WSSe in P-6m2, neutral W-on-S antisite, 24-atom cell by DFT (r2SCAN) => calculated gap between filled and empty levels 0.074 eV
In3AlN4 (indium aluminum nitride) in Pmc21 by GFN1-xTB (tight binding) => volume 16.0 Å³/atom
Sn3ZnO4 (tin zinc oxide) in Pmm2, free-standing 2D crystal, 3 layers by r2SCAN+D3(BJ) (remark: doubtful) => ionization energy 3.78 eV
Ni2GeSi in Pmc21 by DFT-PBE (remark: doubtful: it includes the strain energy of another functional's geometry) => energy of formation -0.32 eV/atom
W2C (tungsten carbide) in Pbcn, (010)-oriented surface, 9.1 Å film by RPBE => work function 3.85 eV; vs measured: W2C (phase not stated): work function = 4.58 eV (Richardson constant 190 A/cm2K2)
AuCdSb (gold cadmium antimonide) in F-43m by DFT (LDA) => density of states within about 0.4 eV of the Fermi level 0.296 states/eV per atom
Na4TiP2O9 in Cmme by HSE06+D3(BJ)-ATM => calculated widest gap near the Fermi level 4.543 eV, calculated gap between filled and empty levels 4.543 eV
SiGe7 in P3m1, In atom occupying a Si lattice site, 1 in 4 by DFT-PBEsol => substitution energy 0.57 eV
In5P3As2 in Cm by DFT (r2SCAN) => lattice constant a 14.04 Å, lattice constant b 4.234 Å, lattice constant c 10.37 Å
CuPt-ordered AlGaAs2 in R3m by MS2 (remark: doubtful: it includes the strain energy of another functional's geometry) => energy of formation -0.46 eV/atom
In3AsSb2 in Imm2, (100)-oriented surface, 6.9 Å film by DFT-PBE => ionization energy 4.70 eV
Si-I, (001)-oriented surface, 6.8 Å film, hydrogen-capped by DFT (r2SCAN) => electron affinity 3.56 eV
MoRu intermetallic in P-6m2, (11-20)-oriented surface, 6.9 Å film by DFT-PBEsol => density of states within about 0.2 eV of the Fermi level 1.161 states/eV per atom
Sc3In2N5 in C2/m by MACE-MPA-0+D3(BJ) (machine-learned potential) => shear modulus (Hill average) 120.8 GPa, Young's modulus (Hill average) 299.2 GPa, Poisson's ratio (Hill average) 0.238
Cd5S3Se2 in Cm by DFT (r2SCAN) => energy of formation -0.80 eV/atom
Ga4AlN5 (gallium aluminum nitride) in I-4 by DFT-PBEsol (remark: without LO-TO splitting) => top optical phonon 698 cm-1
Mo3WS4Se4 in P3m1, As atom occupying a S lattice site (site 2 of 4), 25% As by DFT-PBEsol (remark: doubtful) => net spin moment of the cell 0.432 μB, largest spin moment on one atom 0.250 μB
GeSi4C4Sn in Cm, Al atom occupying a Si lattice site (site 1 of 4), 1 in 12 by DFT (r2SCAN) => lattice constant a 11.21 Å, lattice constant b 3.246 Å, lattice constant c 8.303 Å, mean distance from the doped site to its 3 nearest neighbours 2.024 Å, change in volume per atom 0.974 %
RbLaO2 in R-3m, N substituting for O, 1 in 14 by DFT-PBE => lattice constant a 3.768 Å, lattice constant c 19.82 Å, mean distance from the doped site to its 3 nearest neighbours 2.589 Å, change in volume per atom 0.722 %
Cd4TeSe3 in P-43m by bond-order (force field) => shear modulus (Hill average) 16.28 GPa, Young's modulus (Hill average) 43.22 GPa, energy of mixing from CdTe and CdSe in the F-43m structure 4.681 meV/atom, Poisson's ratio (Hill average) 0.328, longitudinal speed of sound in a polycrystal 3.305 km/s, transverse speed of sound in a polycrystal 1.674 km/s
Cr2NCl in P3m1, (11-20)-oriented surface, 6.3 Å film by DFT-PBE (remark: doubtful: it includes the strain energy of another functional's geometry) => surface energy 0.76 J/m2
hcp Zr, (0001)-oriented surface, 10.3 Å film by DFT (r2SCAN) => work function 4.26 eV; vs measured: Zr (P63/mmc): work function = 4.05 eV (photoelectric measurement)
Ag2KAsO4 in I-42m, (100)-oriented surface, 11.8 Å film by DFT (r2SCAN) => surface energy 0.39 J/m2
In2Ga2AlP5 (indium gallium aluminum phosphide) in R3m by DFT-PBE => volume 23.0 Å³/atom